{"formula": "Al2GaPAs2", "sg": "P3m1", "xc": "PBEsol", "ΔEf [eV per atom]": -0.43}
{"formula": "MoNbCN", "sg": "P3m1", "xc": "SevenNet-0 (machine-learned potential)", "ΔEf [eV per atom]": -0.37}
{"formula": "TiAl3-type Ga3Ta", "xc": "SevenNet-l3i5 (machine-learned potential)", "ΔEf [eV per atom]": -0.17}
{"formula": "CsCl-type MoTa", "xc": "PBEsol", "ΔEf [eV per atom]": -0.19}
{"formula": "Pt2CuAl", "sg": "P4/mmm", "xc": "LDA", "ΔEf [eV per atom]": -0.73}
{"formula": "rock-salt NbC", "sg": "Fm-3m", "xc": "PBE", "remark": "doubtful: it includes the strain energy of another functional's geometry", "ΔEf [eV per atom]": -0.58, "experimental value": "formation enthalpy -138.9 kJ/mol (298 K)"}
{"formula": "beta-NaN3", "xc": "PET-OMAD-S (machine-learned potential)", "ΔEf [eV per atom]": -0.20, "experimental value": "formation enthalpy 21.3 kJ/mol, or 0.0552 eV per atom (at 298 K)"}
{"formula": "W2Ti", "sg": "I4/mmm", "xc": "r2SCAN", "ΔEf [eV per atom]": -0.03}
{"formula": "AlSc2C2", "sg": "I4/mmm", "xc": "r2SCAN", "ΔEf [eV per atom]": -0.59}
{"formula": "CuMo", "sg": "P4/nmm", "xc": "LDA", "ΔEf [eV per atom]": 0.26}
{"formula": "ordered W0.875Mo0.125", "sg": "P-4m2", "xc": "PBE", "ΔEf [eV per atom]": 0.09}
{"formula": "ScAuGe", "sg": "P63mc", "xc": "optB86b-vdW", "remark": "doubtful: it includes the strain energy of another functional's geometry", "ΔEf [eV per atom]": -0.76}
{"formula": "Al2CaSe4", "sg": "I-4", "xc": "rSCAN", "remark": "doubtful: it includes the strain energy of another functional's geometry", "ΔEf [eV per atom]": -1.36}
{"formula": "A15 V3Au", "sg": "Pm-3n", "xc": "LDA", "ΔEf [eV per atom]": -0.10}
{"formula": "NiTiSb", "sg": "F-43m", "xc": "r2SCAN", "ΔEf [eV per atom]": -0.56}
{"formula": "ordered Mg0.5Zn0.5O", "sg": "I-42d", "xc": "PBEsol", "ΔEf [eV per atom]": -2.09}
{"formula": "Nb2VN3", "sg": "P-6m2", "xc": "PBEsol", "ΔEf [eV per atom]": -1.29}
{"formula": "TaGe3", "sg": "I4/mmm", "xc": "LDA", "ΔEf [eV per atom]": 0.19}
{"formula": "Al5RhMo2", "sg": "P4/mmm", "xc": "r2SCAN", "ΔEf [eV per atom]": -0.27}
{"formula": "ordered AlP0.25As0.75", "sg": "I-42m", "xc": "r2SCAN+D3(BJ)", "ΔEf [eV per atom]": -0.64}
{"formula": "V3Ta", "sg": "Fm-3m", "xc": "PET-OMAD-S (machine-learned potential)", "ΔEf [eV per atom]": 0.04}
{"formula": "NaNCO", "sg": "R3m", "xc": "PBE", "ΔEf [eV per atom]": -0.99, "experimental value": "formation enthalpy -405 kJ/mol (298.15 K, critically evaluated thermochemical data)"}
{"formula": "Ta2AsP", "sg": "P-6m2", "xc": "PET-MAD-S 1.6 (machine-learned potential)", "ΔEf [eV per atom]": -0.82}
{"formula": "GaPt", "sg": "P213", "xc": "PBE", "remark": "doubtful: it includes the strain energy of another functional's geometry", "ΔEf [eV per atom]": -0.61, "experimental value": "formation enthalpy -115 kJ/mol (give or take 0.024, by direct synthesis calorimetry)"}
{"formula": "PbMg3S4", "sg": "Pm-3m", "xc": "PET-OMAD-S (machine-learned potential)", "ΔEf [eV per atom]": -1.12}
{"formula": "NbTiHf2N4", "sg": "I-4m2", "xc": "PET-MAD-S 1.6 (machine-learned potential)", "ΔEf [eV per atom]": -1.74}
{"formula": "Ni2B", "sg": "I4/mcm", "xc": "PBEsol", "ΔEf [eV per atom]": -0.35, "experimental value": "formation enthalpy -63.8 kJ/mol (tetragonal, 298 K)"}
{"formula": "SnGeSi4", "sg": "I-4m2", "xc": "PBEsol", "ΔEf [eV per atom]": 0.08}
{"formula": "ZnBeS2", "sg": "P3m1", "xc": "PBE", "ΔEf [eV per atom]": -0.89}
{"formula": "full-Heusler Pd2LiGe", "xc": "PET-MAD-S 1.6 (machine-learned potential)", "ΔEf [eV per atom]": -0.59}
{"formula": "TiP2", "sg": "P6/mmm", "xc": "r2SCAN", "ΔEf [eV per atom]": -0.05}
{"formula": "Li3Cu", "sg": "Pm-3m", "xc": "PBEsol", "ΔEf [eV per atom]": 0.06}